C12, by material and method

### MgCu2-type GdAl2
| source | value | notes |
|---|---|---|
| HSE06 | 32.8 GPa | calculated |
| PBE+D3 | 34.4 GPa | calculated |
| HSE06+D3 | 34.8 GPa | calculated |
| LDA | 37.6 GPa | calculated |
| r2SCAN | 33.8 GPa | calculated |
| PBE | 32.7 GPa | calculated |
| PBEsol | 34.9 GPa | calculated |
| LAK | 33.8 GPa | calculated |
| measured | 34.92 GPa | 4 K, measured elastic constants |

### cubic SrTiO3
| source | value | notes |
|---|---|---|
| LDA | 110.9 GPa | calculated |
| PBEsol | 103.7 GPa | calculated |
| PBE | 97.95 GPa | calculated |
| HSE06 | 111.2 GPa | calculated |
| SevenNet-0 (machine-learned potential) | 99.18 GPa | calculated |
| PBEsol+U | 94.03 GPa | calculated |
| revTPSS | 96.65 GPa | calculated |
| r2SCAN | 107.8 GPa | calculated |
| measured | 102 GPa | cubic perovskite, single crystal, 300 K, resonant ultrasound spectroscopy |
| measured | 102.5 GPa | cubic, single crystal |

### B1 HfC
| source | value | notes |
|---|---|---|
| PBEsol | 105.8 GPa | calculated |
| vdW-DF-cx | 105 GPa | calculated |
| LDA | 111.7 GPa | calculated |
| r2SCAN | 110.9 GPa | calculated |
| revTPSS | 100 GPa | calculated |
| PBE0 | 105 GPa | calculated |
| CHGNet 0.3.0 (machine-learned potential) | 169.8 GPa | calculated |
| HSE06 | 106 GPa | calculated |
| measured | 114 GPa | B1 NaCl, 298 K |

### AlB2-type TiB2 (P6/mmm)
| source | value | notes |
|---|---|---|
| PBE0 | 79.5 GPa | calculated |
| vdW-DF-cx | 69.4 GPa | calculated |
| LDA | 77.6 GPa | calculated |
| HSE06 | 67.52 GPa | calculated |
| r2SCANh | 70.6 GPa | calculated |
| r2SCAN | 66.8 GPa | calculated |
| PBE | 68.43 GPa | calculated |
| HSEsol | 73.5 GPa | calculated |
| measured | 48.98 GPa | single crystal, 300 K |

### K2SeBr6 (Fm-3m)
| source | value | notes |
|---|---|---|
| PET-OMAD-S (machine-learned potential) | 11.06 GPa | calculated |
| PBEsol | 11.69 GPa | calculated |
| r2SCAN+rVV10 | 14.6 GPa | calculated |
| r2SCAN | 11.51 GPa | calculated |
| measured | 13.5 GPa | Brillouin scattering / ultrasonics |

### ceria (CeO2)
| source | value | notes |
|---|---|---|
| PBE0 | 112 GPa | calculated |
| LDA | 121.4 GPa | calculated |
| rev-vdW-DF2 | 96.3 GPa | calculated |
| BLYP | 85.1 GPa | calculated |
| PBEsol | 110.1 GPa | calculated |
| vdW-DF3-opt2 | 104 GPa | calculated |
| HSE06 | 111 GPa | calculated |
| r2SCAN+D4 | 107 GPa | calculated |
| measured | 105 GPa | fluorite, single crystal, 298 K |

### 2H-NbSe2
| source | value | notes |
|---|---|---|
| vdW-DF-C09 | 51.48 GPa | calculated |
| r2SCAN+rVV10 | 52.2 GPa | calculated |
| r2SCAN+D3(BJ) | 52.57 GPa | calculated |
| rVV10 | 46.99 GPa | calculated |
| measured | 14 GPa | - |

### rutile MgF2 (P42/mnm)
| source | value | notes |
|---|---|---|
| RPBE | 64.9 GPa | calculated |
| r2SCAN | 95.87 GPa | calculated |
| PBE | 78.5 GPa | calculated |
| LDA | 106 GPa | calculated |
| HSEsol | 95.4 GPa | calculated |
| PBE0 | 87.83 GPa | calculated |
| revPBE+D3 | 84.8 GPa | calculated |
| HSE06+D3 | 97.7 GPa | calculated |
| measured | 90 GPa | 298 K, ultrasonic pulse superposition |
| measured | 87 GPa | tetragonal, single crystal, 298 K |
| measured | 89.5 GPa | sellaite, single crystal |
| measured | 88 GPa | single crystal |

### zinc-blende ZnTe
| source | value | notes |
|---|---|---|
| PBE0 | 37.2 GPa | calculated |
| PET-OMat-S (machine-learned potential) | 33.5 GPa | calculated |
| PBE | 33.78 GPa | calculated |
| r2SCAN0 | 40.3 GPa | calculated |
| r2SCAN+rVV10 | 41.4 GPa | calculated |
| r2SCAN | 38.86 GPa | calculated |
| LDA | 44.23 GPa | calculated |
| HSE06 | 36.5 GPa | calculated |
| measured | 40.7 GPa | 300 K |
| measured | 40.78 GPa | cubic, single crystal, 298 K |
| measured | 40.9 GPa | cubic |

### SrFCl (P4/nmm)
| source | value | notes |
|---|---|---|
| SevenNet-l3i5 (machine-learned potential) | 24.66 GPa | calculated |
| revPBE+D3(BJ) | 22.8 GPa | calculated |
| LDA | 35.9 GPa | calculated |
| measured | 29.6 GPa | ultrasonic and Brillouin scattering |

### rock-salt KCl (Fm-3m)
| source | value | notes |
|---|---|---|
| r2SCANh | 5.8 GPa | calculated |
| HSE06 | 6.4 GPa | calculated |
| SCAN | 6.4 GPa | calculated |
| PBE0 | 6.3 GPa | calculated |
| r2SCAN | 5.7 GPa | calculated |
| PBE | 6.33 GPa | calculated |
| PBEsol | 6.14 GPa | calculated |
| LDA | 6.8 GPa | calculated |
| measured | 7.25 GPa | rocksalt |
| measured | 6.9 GPa | 295 K |
| measured | 6.6 GPa | 300 K |
| measured | 7.11 GPa | cubic, single crystal, 298 K |

### hexagonal GeO2
| source | value | notes |
|---|---|---|
| rigid-ion Morse (force field) | -11.03 GPa | calculated |
| PBEsol | 21.31 GPa | calculated |
| r2SCAN | 23.85 GPa | calculated |
| SevenNet-0 (machine-learned potential) | 15.99 GPa | calculated |
| SevenNet-l3i5 (machine-learned potential) | 21.3 GPa | calculated |
| LDA | 34.39 GPa | calculated |
| MACE-MPA-0 (machine-learned potential) | 23.07 GPa | calculated |
| PBE | 20.6 GPa | calculated |
| measured | 25.1 GPa | single crystal, Brillouin scattering |
| measured | 22 GPa | single crystal, Brillouin scattering |